Simulation summary

CsRbAg2Se2 [P4mm], on the lattice of CsRbNa2Se2 by r2SCAN+D3(BJ) => lowest optical phonon at the zone centre (negative if imaginary) 29.51 cm⁻¹
α-Co [P6_3/mmc, hexagonal], +2% axial strain along [1-100] at fixed cross-section by r2SCAN (remark: doubtful: the result may have an error that comes from the set-up or the analysis; without LO-TO splitting) => highest zone-center phonon frequency 127 cm⁻¹
SiO2 [P2_1, monoclinic] by WC => calculated smallest direct gap 5.735 eV [experiment: SiO2 (P42/mnm): optical gap 8.75 eV (single crystal, 290 K, optical absorption threshold)]
PbGe2Si5 [I-42m, tetragonal] by r2SCAN => hole mass (harmonic mean over directions) 0.151 m_e
LaNi4Zn [Cmmm, orthorhombic] by MACE-MPA-0 (machine-learned potential) => lowest optical phonon at the zone centre (negative if imaginary) 82.37 cm⁻¹
hexagonal HfRuP by PBEsol (remark: doubtful: the average over energy may be far from the value at the Fermi level itself, and can even change the other way) => density of states within about 0.2 eV of the Fermi level 0.601 states/eV per atom
CsSrCO3F [P-6m2, hexagonal] by HSE06 => lattice constant a 5.397 Å, lattice constant c 4.955 Å, density 3.979 g/cm³, mean distance to the nearest neighbour 1.883 Å
ordered MgS0.5Se0.5 [R-3m, rhombohedral], at a pressure of 10 GPa by r2SCAN => change in volume -10.32 %
ScZrSi4 [F-43m] by r2SCAN => volume 15.2 Å³ per atom
Sc5TiIn2N2 [I4/mmm] by r2SCAN => formation energy -1.22 eV per atom
Ti2NbCu [Fm-3m, cubic] by SevenNet-0 (machine-learned potential) => shear modulus (Hill average) 9.87 GPa, Young's modulus (Hill average) 28.89 GPa, elastic constant C11 142.7 GPa, elastic constant C12 128.1 GPa, elastic constant C44 12.10 GPa, Poisson's ratio (Hill average) 0.464
ordered Ge0.1Sn0.9 [R3m, rhombohedral] by r2SCAN => lattice constant a 4.588 Å, lattice constant c 56.10 Å, density 5.559 g/cm³, mean distance to the nearest neighbour 2.784 Å, shortest distance from Ge to its first shell of neighbours 2.664 Å, longest distance from Ge to its first shell of neighbours 2.760 Å
C11b Zr2Pd, [110], [001] shear strain component = +4.5% by HSE06 => calculated band gap 0.00 eV
Zr2Te [P-3m1, trigonal] by WC => density of states within about 0.2 eV of the Fermi level 0.458 states/eV per atom, mean Fermi velocity 2.103 10⁵ m/s
Bi2OS2 [P4/nmm, tetragonal], +1.5% equibiaxial strain in (110) by MACE-MPA-0+D3(BJ) (machine-learned potential) => volume 22.0 Å³ per atom
ordered RuAl1.75In1.25 [Cm, monoclinic] by PBEsol => bulk modulus 107 GPa